Simulation summary

Al2As3Ga2Sb (space group C2, No. 5) / DFT-PBEsol / vL (polycrystal) 4.998 km s⁻¹ / polycrystalline transverse sound velocity 2.854 km s⁻¹ / θD from the mean sound velocity 326.6 K
Au4CdSc (space group F-43m, No. 216) / MACE-MPA-0 (machine-learned potential) / vL (polycrystal) 3.118 km s⁻¹ / polycrystalline transverse sound velocity 1.287 km s⁻¹ / θD from the mean sound velocity 160.5 K
LiNi7 (space group Fm-3m) / PET-OMat-S (machine-learned potential) / vL (polycrystal) 5.917 km s⁻¹ / polycrystalline transverse sound velocity 3.233 km s⁻¹ / θD from the mean sound velocity 487.2 K
BrCl3KPdTl (space group Pm, No. 6) / DFT-PBEsol / vL (polycrystal) 2.462 km s⁻¹ / polycrystalline transverse sound velocity 1.369 km s⁻¹ / θD from the mean sound velocity 146.0 K
CdMgSSe (space group I41md, No. 109) / DFT (LDA) / vL (polycrystal) 5.167 km s⁻¹ / polycrystalline transverse sound velocity 2.912 km s⁻¹ / θD from the mean sound velocity 357.3 K
AlCa6O2Pb (space group Fm-3m, No. 225) / SG4 / vL (polycrystal) 5.098 km s⁻¹ / polycrystalline transverse sound velocity 2.939 km s⁻¹ / θD from the mean sound velocity 345.6 K
Al2GaPt9 (space group P-3m1, No. 164) / DFT-PBEsol / vL (polycrystal) 4.675 km s⁻¹ / polycrystalline transverse sound velocity 2.404 km s⁻¹ / θD from the mean sound velocity 328.0 K
InMg3Ni2Rh2 (space group Fmmm, No. 69) / DFT-HSE06 / vL (polycrystal) 5.515 km s⁻¹ / polycrystalline transverse sound velocity 3.149 km s⁻¹ / θD from the mean sound velocity 426.4 K
HfMoNb (space group Imma, No. 74) / DFT-PBEsol / vL (polycrystal) 4.872 km s⁻¹ / polycrystalline transverse sound velocity 2.341 km s⁻¹ / θD from the mean sound velocity 297.0 K
Cd2TaTi (space group P4/mmm, No. 123) / DFT-PBEsol / vL (polycrystal) 4.155 km s⁻¹ / polycrystalline transverse sound velocity 2.157 km s⁻¹ / θD from the mean sound velocity 274.1 K
CuNbNi6 (space group Cmmm, No. 65) / DFT-HSE06 / vL (polycrystal) 5.735 km s⁻¹ / polycrystalline transverse sound velocity 2.840 km s⁻¹ / θD from the mean sound velocity 421.6 K
AlCo (space group R-3m, No. 166) / PET-OMAD-S (machine-learned potential) / vL (polycrystal) 7.237 km s⁻¹ / polycrystalline transverse sound velocity 4.244 km s⁻¹ / θD from the mean sound velocity 625.3 K; vs measured: AlCo (Pm-3m): Debye temperature = 630 K (calorimetric, adiabatic low-temperature calorimetry)
TiFe2Pb (space group Fm-3m) / PET-OMat-S (machine-learned potential) / vL (polycrystal) 4.922 km s⁻¹ / polycrystalline transverse sound velocity 2.703 km s⁻¹ / θD from the mean sound velocity 368.2 K
AlCa3O (space group Pm-3m, No. 221) / MACE-MPA-0 (machine-learned potential) / vL (polycrystal) 6.125 km s⁻¹ / polycrystalline transverse sound velocity 3.554 km s⁻¹ / θD from the mean sound velocity 413.0 K
Hg4MnSe2Te3 (space group Imm2, No. 44) / DFT-PBEsol (remark: not the ground state) / vL (polycrystal) 2.919 km s⁻¹ / polycrystalline transverse sound velocity 1.324 km s⁻¹ / θD from the mean sound velocity 141.1 K
Mo6NbW3 (space group Amm2, No. 38) / DFT-PBEsol (remark: doubtful: it relaxed to a cell whose proportions differ from the given one's by over 8%) / vL (polycrystal) 5.938 km s⁻¹ / polycrystalline transverse sound velocity 3.168 km s⁻¹ / θD from the mean sound velocity 421.5 K